Simulation summary

Within r²SCAN, Ba$_{3}$NiNb$_{2}$O$_{9}$ [P$\bar{3}$m1, trigonal] (uniaxial strain ε = -2.25% along [11$\bar{2}$0]) is found to have a volume of 13 A^3/atom.

Within LDA, SnPbAs$_{2}$ [R3m, rhombohedral] is found to have a bulk modulus K of 64 GPa.

Within r2SCAN+D3(BJ), C$_{18}$H$_{8}$B$_{2}$N$_{4}$O$_{4}$ [P$\bar{1}$, triclinic] (at p = 3 GPa) is found to have a volume of 10 A^3/atom. When C18H8B2N4O4 (P-1) at ambient pressure is measured, the volume is 11.64 Å³/atom (173 K, diffraction).

Within r²SCAN, BaCa$_{2}$Zn$_{2}$MgCd [R3m, rhombohedral] is found to have a heat of formation of -0.2 eV per atom.